Cr<sub>23</sub>C<sub>6</sub> (space group Fm-3m, no. 225)
functional: DFT (PBE)
mean atomic volume: 10.1 Å3/atom
measured: volume 10.41 Å³/atom (diffraction)

Ba2GaSe4 (space group P21/c)
functional: DFT (r2SCAN)
mean atomic volume: 31.1 Å3/atom